First-principles data

In2GaSb3N6 (Cm); HSE06@PBE; theoretical band gap: 1.46 eV
Ge2Si3 (C2/m), +2.4% biaxial strain in the (001) plane, other dimensions held; RPBE; theoretical band gap: 0.45 eV
zirconium orthosilicate (P321); PBEsol; theoretical band gap: 4.72 eV; vs expt.: ZrSiO4 (I41/amd): band gap = 7.1 eV (estimate from synchrotron-excited luminescence spectra)
GaNaK2P2 (Ibam), -3% uniaxial strain along [010]; HSE06@PBE; theoretical band gap: 2.08 eV
MoTiS2Se2 (P3m1); LDA; theoretical band gap: 0.00 eV
MoWTe4 (P-6m2), -0.8% biaxial strain in the (0001) plane; HSE06@PBE; theoretical band gap: 1.10 eV
Hf5CN4 (R-3m), +1% biaxial strain in the (0001) plane; PBEsol; theoretical band gap: 0.00 eV
MnBiS3 (C2/m), +2.25% biaxial strain in the (010) plane; r2SCAN+rVV10; theoretical band gap: 0.52 eV
Mg2AsCl (P3m1), -1.2% biaxial strain in the (0001) plane; HSE06@PBE; theoretical band gap: 1.91 eV
GaBi2SbTe6, two-dimensional crystal; HSE06; theoretical band gap: 0.78 eV
beta-tridymite SiO2 (P63/mmc), +1.2% uniaxial strain along [11-20]; LAK; theoretical band gap: 5.58 eV; vs expt.: unstrained SiO2 (phase not stated): band gap = 9.0 eV (indirect)
Al6GaAs6Sb (R3m), -1.5% biaxial strain in the (0001) plane, other dimensions held; PBE; theoretical band gap: 0.21 eV
Hf4CN3 (C2/m); r²SCAN; theoretical band gap: 0.00 eV
Pb2SSe (R-3m); PBE; theoretical band gap: 0.46 eV; vs expt.: PbS0.5Se0.5 (alloy, Fm-3m): band gap = 0.33 eV (300 K)
beta-gallium(III) oxide, +2.4% biaxial strain in the (001) plane; PBEsol; theoretical band gap: 1.88 eV; vs expt.: unstrained Ga2O3 (β, C2/m): band gap = 4.7 eV
LuSi2NbO8 (I-4m2), +1.2% biaxial strain in the (100) plane; PBE; theoretical band gap: 2.78 eV